{"compound": "PtCu3", "space_group": "Pm-3m, No. 221", "method": "HSE", "DOS within ~0.2 eV of E_F [states/eV per atom]": 0.257}
{"compound": "CoNi3", "space_group": "I4/mmm, No. 139", "system": "in the unit cell of PtNi3", "method": "r²SCAN", "magnetic moment per atom [μB per atom]": 1.1, "lab value": "unstrained Co0.25Ni0.75 (alloy, fcc, Fm-3m): saturation moment per atom 0.876 μB (298 K)"}
{"compound": "IrPt", "space_group": "Pm-3m", "method": "GGA-PBEsol", "DOS within ~0.2 eV of E_F [states/eV per atom]": 1.529, "Fermi-surface average of v_F [10⁵ m/s]": 3.568, "E − E(I41/amd) [meV atom⁻¹]": 353.2}
{"compound": "TlMgSbBr6", "space_group": "P-31c, No. 163", "method": "WC", "remark": "doubtful: it includes the strain energy of another functional's geometry", "total energy with respect to the P312-ordered phase [meV atom⁻¹]": 0.016}
{"compound": "GaB4As3PSb", "space_group": "P1, No. 1", "method": "DFT-LDA", "remark": "doubtful", "average electron effective mass [mₑ]": 0.31}
{"compound": "Sc2PSb", "space_group": "P6_3/mmc, No. 194", "method": "HSE", "calculated bandgap energy [eV]": 0.0}
{"compound": "Li2MnSiSe4", "space_group": "I-42m", "system": "+0.75% biaxial strain in the (001) plane", "method": "r2SCANh", "magnetic moment per atom [μB per atom]": 0.6}
{"compound": "cubic LaMn7O12", "method": "HSE", "maximum local spin moment [μ_B]": 3.942, "lab value": "LaMn7O12 (monoclinic quadruple perovskite I2/m, C2/m): ordered moment 3.86 μB (for Mn, 1.5 K, neutron powder diffraction)"}